Calculated properties

Task: estimate the PET-OMAD-S (machine-learned potential) result for intermetallic Cu₂Au₃Sn (Cmmm).
Answer: atomic volume 16.1 Å^3/atom

Q: What does PET-OMAD-S (machine-learned potential) give for the barium strontium zirconium oxide BaSrZr₂O₆ (Amm2)?
A: The atomic volume is 14.4 Å^3/atom.

Task: estimate the LDA result for the cerium cobalt boride CeCo₃B₂ (P6/mmm) (remark: doubtful: it includes the strain energy of another functional's geometry).
Answer: formation enthalpy -0.56 eV per atom

Task: estimate the PBEsol+DMFT result for intermetallic CoPt₆Fe₅ (Cmmm).
Answer: largest screened d-shell local moment in the paramagnetic phase 2.628 μ_B and maximum instantaneous local moment of a d shell 2.844 μ_B

Q: What does MS2 give for intermetallic Sc₂Ru₄GaTl (P4/mmm)?
A: The electronic density of states near the Fermi level (within about 0.2 eV) is 1.106 states/eV per atom.

Q: What does SCAN+rVV10 give for intermetallic Ag₂NiCuAl₆ (Amm2) (remark: doubtful)?
A: The electronic density of states near the Fermi level (within about 0.2 eV) is 0.246 states/eV per atom.

Task: estimate the PET-MAD-S 1.6 (machine-learned potential) result for intermetallic Nb₃Al₂Mo₄ (P3̄m1) (-1.5% strain applied along the [11̄00] axis).
Answer: atomic volume 16.2 Å^3/atom

Task: estimate the PET-OMat-S (machine-learned potential) result for intermetallic TiCo₅Pt₄ (P4/mmm).
Answer: min. optical phonon freq. at Γ (imag. as negative) 56.37 cm^-1

Task: estimate the rev-vdW-DF2 result for Hf₃SSeTe₄ (P3m1).
Answer: electronic density of states near the Fermi level (within about 0.2 eV) 0.246 states/eV per atom

Task: estimate the HSE06+D3 result for Bi₄As₂Se₃ (P3̄m1) (+1.5% strain applied along the [11̄00] axis).
Answer: mean ε_trans -0.438 %

Q: What does PBEsol give for the barium hafnium telluride Ba₄Hf₃Te₁₀ (I4/mmm)?
A: The atomic volume is 35.2 Å^3/atom.

Task: estimate the PBEsol result for AgCdSbS₄ (I4̄).
Answer: elastic constant C33 37.40 GPa, elastic constant C44 16.93 GPa, Poisson's ratio from the Hill-averaged bulk and shear moduli 0.308, polycrystalline longitudinal sound velocity 2.981 km/s, aggregate shear-wave velocity V_S 1.571 km/s and Θ_D (elastic) 177.5 K

Task: estimate the r²SCAN result for the copper titanium oxide CuTiO₃ (Pnma).
Answer: D_calc 5.312 g/cm3, mean nearest-neighbour distance 1.924 angstrom, unit cell dimension a 5.256 angstrom, lattice constant b 7.282 angstrom, unit-cell parameter c 5.207 angstrom and average distance from the Cu site to its 4 nearest neighbors 2.067 angstrom

Q: What does PBEsol give for intermetallic MgMnCoPt (F4̄3m)?
A: The atomic volume is 13.3 Å^3/atom.

Task: estimate the PBEsol+SOC result for intermetallic Mn₅Au₇ (C2/m).
Answer: net magnetization 1.72 Bohr magnetons per atom

Experimentally, Xe (fcc, Fm-3m) has a band gap of 9.3 eV.
Q: What does HSE06+D3 give for Xe (Fm3̄m)?
A: The calculated min. direct gap is 7.383 eV and the hole conductivity effective mass (directional harmonic mean) is 2.036 m0.

Task: estimate the HSE06+D3 result for C₈H₈O₂Te₂ (P1̄).
Answer: atomic volume 12.4 Å^3/atom

Task: estimate the rVV10 result for C2HgN2Se2 (P21/c).
Answer: VRH shear modulus G 6.06 GPa, E_VRH 16.25 GPa and Poisson's ratio from the Hill-averaged bulk and shear moduli 0.340

Task: estimate the EAM (force field) result for intermetallic CoFe₃Ni₄ (P4/mmm).
Answer: atomic volume 11.2 Å^3/atom

Task: estimate the GW (G0W0@HSE06) result for Na₃Ba₃As₂Bi (P6̄2m) (at 3 GPa).
Answer: calculated band gap 1.68 eV

Task: estimate the PBEsol result for intermetallic Cr₄Mo₃ (C2/m) (+0.75% isotropic strain within the (001) plane).
Answer: electronic density of states near the Fermi level (within about 0.2 eV) 0.759 states/eV per atom, strain energy E_s 1.899 meV/atom and average of the two in-plane principal stresses (tension taken as positive) 3.496 GPa

Q: What does DD-RSH-CAM give for Al₅Sb₃Te₃ (Pmm2) (+1.5% isotropic strain within the (001) plane)?
A: The calculated band gap is 1.42 eV.

Task: estimate the r²SCAN+D4 result for C₆H₅BrN₂ (P1̄) (remark: doubtful).
Answer: conduction-band effective mass 7.61 m0

Task: estimate the r²SCAN result for Heusler FeCo₂Ge (Fm3̄m) (-1% isotropic strain within the (110) plane).
Answer: largest local magnetic moment (spin contribution) 3.097 μ_B, strain energy E_s 3.079 meV/atom and average of the two in-plane principal stresses (tension taken as positive) -4.282 GPa

Q: What does HSEsol give for the barium scandium bismuth oxide Ba₂ScBiO₆ (R3̄) (using the Pb₂ScBiO₆ cell parameters)?
A: The calculated band gap is 3.90 eV.

Q: What does optB88-vdW give for Mn5Au (P-62m) (remark: doubtful)?
A: The formation enthalpy is 0.48 eV per atom.

Task: estimate the GAM result for the neptunium silicide NpSi₃ (P4/mmm).
Answer: net magnetization 0.00 Bohr magnetons per atom

Q: What does SCAN give for MgBePbGeAs₄ (C2) (remark: doubtful: it includes the strain energy of another functional's geometry)?
A: The formation enthalpy is -0.18 eV per atom.

Q: What does PBEsol+DMFT give for MoPO₅ (C2/c) (at 4 GPa)?
A: The largest screened d-shell local moment in the paramagnetic phase is 0.742 μ_B, the maximum instantaneous local moment of a d shell is 1.675 μ_B and the QP mass enhancement is 1.908.

When unstrained NbCo2 (Fd-3m) is measured, the volume is 12.95 Å³/atom (diffraction).
Q: What does HSE06 give for NbCo2 (P63/mmc) (-3% biaxial strain in the (10-10) plane) (remark: doubtful)?
A: The atomic volume is 13.4 Å^3/atom.

Task: estimate the r²SCAN result for Ge₃NbO₈ (Cmmm).
Answer: formation enthalpy -1.51 eV per atom

Task: estimate the HSE06 result for Hg₃Zn₃Se₄Te₂ (Cm) ((100) biaxial strain, ε_∥ = +1.6%, ε_⊥ = 0).
Answer: calculated band gap 0.67 eV